As measured, Mg2C3 (Pnnm) has a formation enthalpy of 79.5 kJ/mol (quoted from the NIST-JANAF tables). N12 predicts that monoclinic Mg<sub>2</sub>C<sub>3</sub> (magnesium sesquicarbide) (C2/m, monoclinic) has a ΔE<sub>f</sub> of 0.29 eV per atom. HSEsol gives a silver dopant on a copper site (Ag<sub>Cu</sub>) (next to 2 Cu) in triclinic Cu<sub>3</sub>NiLa<sub>3</sub> (P-1, triclinic) (1 in 12) an electronic density of states near the Fermi level (within about 0.4 eV) of 0.543 states/eV per atom.